1. Al3LiN4Sr [P-1]: Boltzmann equation in r2SCAN wave-like tunneling fraction of the lattice thermal conductivity at room temperature from the Boltzmann transport equation with r2SCAN 9 %, Tr(κL)/3 at room temperature from DFT (r2SCAN) and the Boltzmann transport equation 6.72 W/mK, κL,max/κL,min (r2SCAN, 300 K) 1.4, smallest principal value of the lattice thermal conductivity tensor at room temperature calculated with the r²SCAN functional 5.84 W/mK, r2SCAN average phonon linewidth-to-frequency ratio at room temperature 0.9 %
2. CdGeLi2O4 [Pmn2_1]: r²SCAN wave-like tunneling fraction of the lattice thermal conductivity at room temperature from the Boltzmann transport equation with r2SCAN 4 %, κL,max/κL,min (r2SCAN, 300 K) 2.4, smallest principal value of the lattice thermal conductivity tensor at room temperature calculated with the r²SCAN functional 4.29 W/mK, r2SCAN average phonon linewidth-to-frequency ratio at room temperature 1.7 %, lattice thermal conductivity along the most conductive direction at room temperature (BTE, r2SCAN) 10.30 W/mK, MFP below which phonons contribute 50% of κ_lat at room temperature (r²SCAN, BTE) 63.4 nm
3. CuS2Tb [P2_1/c]: Boltzmann equation in r2SCAN wave-like tunneling fraction of the lattice thermal conductivity at room temperature from the Boltzmann transport equation with r2SCAN 12 %, r²SCAN-calculated mean κph at room temperature 2.06 W/mK, κL,max/κL,min at room temperature (r2SCAN, BTE) 1.23, κ_lat along the lowest-conductivity axis (T = 300 K, BTE, r²SCAN) 1.88 W/mK, average relative linewidth ⟨Γ/ω⟩ at room temperature from the r2SCAN phonon Boltzmann equation 4.1 %
4. BO3S3Sm3 [P-1]: Boltzmann equation in r2SCAN wave-like tunneling fraction of the lattice thermal conductivity at room temperature from the Boltzmann transport equation with r2SCAN 8 %, Tr(κL)/3 at room temperature from DFT (r2SCAN) and the Boltzmann transport equation 3.22 W/mK, κL,max/κL,min (r2SCAN, 300 K) 1.4, smallest principal value of the lattice thermal conductivity tensor at room temperature calculated with the r²SCAN functional 2.66 W/mK, r2SCAN average phonon linewidth-to-frequency ratio at room temperature 2.1 %
5. marcasite FeTe2 [Pnnm]: Boltzmann equation in r2SCAN wave-like tunneling fraction of the lattice thermal conductivity at room temperature from the Boltzmann transport equation with r2SCAN 0.0 %, r²SCAN-calculated mean κph at room temperature 18.4 W/mK, κL,max/κL,min at room temperature (r2SCAN, BTE) 1.11, κ_lat along the lowest-conductivity axis (T = 300 K, BTE, r²SCAN) 17.52 W/mK, average relative linewidth ⟨Γ/ω⟩ at room temperature from the r2SCAN phonon Boltzmann equation 0.4 % [lab value: thermal conductivity 3.36 W/(m K) (polycrystal, 300 K, measured total)]
6. La2O5Re [I4/m]: Boltzmann equation in r2SCAN wave-like tunneling fraction of the lattice thermal conductivity at room temperature from the Boltzmann transport equation with r2SCAN 7 %, Tr(κL)/3 at room temperature from DFT (r2SCAN) and the Boltzmann transport equation 6.11 W/mK
7. S4Sc2Zn [Fd-3m]: r²SCAN wave-like tunneling fraction of the lattice thermal conductivity at room temperature from the Boltzmann transport equation with r2SCAN 4 %, κL,max/κL,min at room temperature (r2SCAN, BTE) 1.00, κ_lat along the lowest-conductivity axis (T = 300 K, BTE, r²SCAN) 9.04 W/mK, average relative linewidth ⟨Γ/ω⟩ at room temperature from the r2SCAN phonon Boltzmann equation 1.5 %, lattice thermal conductivity along the most conductive direction at room temperature (BTE, r2SCAN) 9.04 W/mK, MFP below which phonons contribute 50% of κ_lat at room temperature (r²SCAN, BTE) 130.4 nm
8. SrPtRh2O6 [C2/c]: r²SCAN wave-like tunneling fraction of the lattice thermal conductivity at room temperature from the Boltzmann transport equation with r2SCAN 3 %, κL,max/κL,min (r2SCAN, 300 K) 7.8, smallest principal value of the lattice thermal conductivity tensor at room temperature calculated with the r²SCAN functional 3.12 W/mK, r2SCAN average phonon linewidth-to-frequency ratio at room temperature 0.6 %, lattice thermal conductivity along the most conductive direction at room temperature (BTE, r2SCAN) 24.48 W/mK, MFP below which phonons contribute 50% of κ_lat at room temperature (r²SCAN, BTE) 35.7 nm
9. LiAlO2 [I41/amd]: r²SCAN wave-like tunneling fraction of the lattice thermal conductivity at room temperature from the Boltzmann transport equation with r2SCAN 4 %, κL,max/κL,min (r2SCAN, 300 K) 1.1, smallest principal value of the lattice thermal conductivity tensor at room temperature calculated with the r²SCAN functional 19.62 W/mK, r2SCAN average phonon linewidth-to-frequency ratio at room temperature 4.4 %, lattice thermal conductivity along the most conductive direction at room temperature (BTE, r2SCAN) 21.10 W/mK, MFP below which phonons contribute 50% of κ_lat at room temperature (r²SCAN, BTE) 106.6 nm
10. B8Ba3S16Sr [P422]: Boltzmann equation in r2SCAN wave-like tunneling fraction of the lattice thermal conductivity at room temperature from the Boltzmann transport equation with r2SCAN 4 %, Tr(κL)/3 at room temperature from DFT (r2SCAN) and the Boltzmann transport equation 7.26 W/mK, r2SCAN average phonon linewidth-to-frequency ratio at room temperature 1.6 %
11. Na6O5Zr [I4mm]: Boltzmann equation in r2SCAN wave-like tunneling fraction of the lattice thermal conductivity at room temperature from the Boltzmann transport equation with r2SCAN 14 %, r²SCAN-calculated mean κph at room temperature 3.7 W/mK, κL,max/κL,min at room temperature (r2SCAN, BTE) 1.00, κ_lat along the lowest-conductivity axis (T = 300 K, BTE, r²SCAN) 3.70 W/mK, average relative linewidth ⟨Γ/ω⟩ at room temperature from the r2SCAN phonon Boltzmann equation 3.7 %
12. thenardite (Na2SO4) [Fddd]: r²SCAN wave-like tunneling fraction of the lattice thermal conductivity at room temperature from the Boltzmann transport equation with r2SCAN 25 %, κL,max/κL,min (r2SCAN, 300 K) 1.3, smallest principal value of the lattice thermal conductivity tensor at room temperature calculated with the r²SCAN functional 1.59 W/mK, r2SCAN average phonon linewidth-to-frequency ratio at room temperature 5.0 %, lattice thermal conductivity along the most conductive direction at room temperature (BTE, r2SCAN) 2.14 W/mK, MFP below which phonons contribute 50% of κ_lat at room temperature (r²SCAN, BTE) 6.7 nm
13. OsSSb [P2_1/c]: Boltzmann equation in r2SCAN wave-like tunneling fraction of the lattice thermal conductivity at room temperature from the Boltzmann transport equation with r2SCAN 0.0 %, Tr(κL)/3 at room temperature from DFT (r2SCAN) and the Boltzmann transport equation 28.41 W/mK
14. CdO3Sn [Pnma]: r²SCAN wave-like tunneling fraction of the lattice thermal conductivity at room temperature from the Boltzmann transport equation with r2SCAN 12 %, κL,max/κL,min at room temperature (r2SCAN, BTE) 1.10, κ_lat along the lowest-conductivity axis (T = 300 K, BTE, r²SCAN) 3.96 W/mK, r2SCAN average phonon linewidth-to-frequency ratio at room temperature 3.3 %, lattice thermal conductivity along the most conductive direction at room temperature (BTE, r2SCAN) 4.38 W/mK, MFP below which phonons contribute 50% of κ_lat at room temperature (r²SCAN, BTE) 34.1 nm
15. LaP3Si [P2_1/c]: r²SCAN wave-like tunneling fraction of the lattice thermal conductivity at room temperature from the Boltzmann transport equation with r2SCAN 3 %, κL,max/κL,min (r2SCAN, 300 K) 1.4, smallest principal value of the lattice thermal conductivity tensor at room temperature calculated with the r²SCAN functional 3.44 W/mK, r2SCAN average phonon linewidth-to-frequency ratio at room temperature 1.1 %, lattice thermal conductivity along the most conductive direction at room temperature (BTE, r2SCAN) 4.85 W/mK, MFP below which phonons contribute 50% of κ_lat at room temperature (r²SCAN, BTE) 54.5 nm
16. Al3B4NdO12 [R32]: Boltzmann equation in r2SCAN wave-like tunneling fraction of the lattice thermal conductivity at room temperature from the Boltzmann transport equation with r2SCAN 6 %, r²SCAN-calculated mean κph at room temperature 10.0 W/mK, κL,max/κL,min at room temperature (r2SCAN, BTE) 1.08, κ_lat along the lowest-conductivity axis (T = 300 K, BTE, r²SCAN) 9.48 W/mK, average relative linewidth ⟨Γ/ω⟩ at room temperature from the r2SCAN phonon Boltzmann equation 1.0 %